Simulation summary

* rock-salt ThC (Fm-3m): GGA-PBEsol volume 18.6 Å³/atom
* BaCaSn (P4/nmm): r²SCAN volume 39.0 Å³/atom
* Y7NiPd2H (No. 36): r²SCAN volume 24.2 Å³/atom
* ordered InAs0.8P0.2 (No. 4): r²SCAN volume 27.9 Å³/atom
* Rh4Pd4Zn6Te (No. 107): r²SCAN volume 14.7 Å³/atom
* LaInN2 (No. 61): HSE06 volume 16.5 Å³/atom
* RhSn11Ge4O31F (No. 42): r²SCAN volume 11.3 Å³/atom
* Si15C16P (No. 6): r2SCANh volume 10.2 Å³/atom
* TiSiSe (No. 129): GGA-PBEsol volume 15.8 Å³/atom
* Ti5V3B8C4 (No. 166): r²SCAN volume 8.8 Å³/atom
* Cu2WO4 (No. 13): r²SCAN volume 12.6 Å³/atom; vs measured: Cu2WO4 (P1): volume = 12.58 Å³/atom (diffraction)
* Pb2CdS3 (No. 62): r2SCAN+rVV10 volume 25.5 Å³/atom
* Hf8Cd2Al2N5 (No. 156): GGA-PBEsol volume 15.0 Å³/atom
* Ca3ZnMnO6 (No. 167): r²SCAN volume 11.5 Å³/atom
* SrCu2GeS4 (No. 152): HSE06 volume 21.0 Å³/atom; vs measured: SrCu2GeS4 (P32): volume = 20.81 Å³/atom (diffraction)
* Ti4CuAl11 (No. 139): r²SCAN volume 15.2 Å³/atom
* Ta4Ru5 (No. 139): r²SCAN volume 15.7 Å³/atom
* Ba3Zn2(BO3)3F (No. 62): HSE06 volume 14.5 Å³/atom
* BeAl2GeN4 (No. 82): r²SCAN volume 9.9 Å³/atom
* monazite-type NdVO4: r²SCAN volume 13.4 Å³/atom; vs measured: NdVO4 (I41/amd): volume = 14.39 Å³/atom (diffraction)
* Fe13Si3 (No. 221): r²SCAN volume 11.3 Å³/atom
* SiS2 (No. 122): HSE06 volume 70.0 Å³/atom; vs measured: SiS2 (Ibam): volume = 24.65 Å³/atom (diffraction)
* orthorhombic CaBi2Ta2O9: r²SCAN volume 13.4 Å³/atom; vs measured: volume = 13.21 Å³/atom (diffraction)
* KNaSrTeI2 (No. 72): r2SCAN+rVV10 volume 37.9 Å³/atom